Calculated properties

In experiments on Ga2O3 (C2/m), the volume is 10.44 Å³/atom (273 K, diffraction). Ga2O3 (space group Pbcn) was studied in GGA-PBEsol, where its volume equals 9.4 Å³/atom.
In the lab, CaCl2 (phase not stated) shows a refractive index of 1.52 (orthorhombic). Within GGA-PBEsol, cotunnite-type CaCl2 is found to have a mean electronic relative permittivity of 3.514 and a long-wavelength refractive index (mean over directions) of 1.875.
Cd2YSi2 (space group I4/mmm) was studied in r²SCAN, where its resistivity times mean free path, ρλ (along c) equals 11.18 10⁻¹⁶ Ω m².
Within GGA-PBEsol, Al4AsSb3 (space group P3m1) (remark: doubtful: the gap is so narrow that the bands may be inverted) is found to have a hole mass (harmonic mean over directions) of 0.206 m_e.
Within PET-OMAD-S (machine-learned potential), O8Si3Sn (space group C2/m, monoclinic) is found to have a volume of 8.8 Å³/atom.
As measured, BeTe (F-43m) has a band gap of 2.8 eV. wurtzite BeTe was studied in HSE, where its theoretical band gap equals 2.90 eV.
Within r²SCAN, HfNbNi (space group Ima2, orthorhombic) is found to have a phonon-limited resistivity at 300 K of 63.9 μΩ cm.
In the lab, ZrNi2Ga (Fm-3m) shows a band gap of 0 eV (a metal, no gap). Within HISS+SOC, Heusler ZrNi2Ga (space group Fm-3m) is found to have a theoretical band gap of 0.00 eV.
GeSi5 (space group Imm2, orthorhombic) (-0.75% uniaxial strain along [010]) was studied in r²SCAN (remark: without LO-TO splitting), where its top optical phonon equals 513 cm-1.
Cd2S2SnTe (space group P3m1, trigonal) was studied in r²SCAN, where its lowest optical phonon at the zone centre (negative if imaginary) equals 42.17 cm⁻¹.
Within SevenNet-l3i5 (machine-learned potential), Mg3Ti2 (space group R-3m, rhombohedral) (on the lattice of Mg3Hf2) is found to have a lowest optical phonon at the zone centre (negative if imaginary) of 50.99 cm⁻¹.
Ge4MoTi (space group C2/m, monoclinic) (on the lattice of VMoGe4) was studied in HSE, where its theoretical band gap equals 0.00 eV.